First-principles data

## Bi2GeN (space group P63/mmc)
OFR2 results
average volume per atom: 20.9 Å^3/atom

## Zr2RuPt3Si4 (space group P-4m2), under 15 GPa pressure
MS-PBEl results
average volume per atom: 14.9 Å^3/atom

## germanium selenide (space group P6_3/mmc), +1.2% equibiaxial strain in (10-10)
MACE-MPA-0 (machine-learned potential) results
average volume per atom: 23.4 Å^3/atom
expt.: unstrained GeSe (Pnma): volume = 22.91 Å³/atom (diffraction)

## Ga3Sc5N7P (space group P3m1)
r2SCAN meta-GGA results
average volume per atom: 14.3 Å^3/atom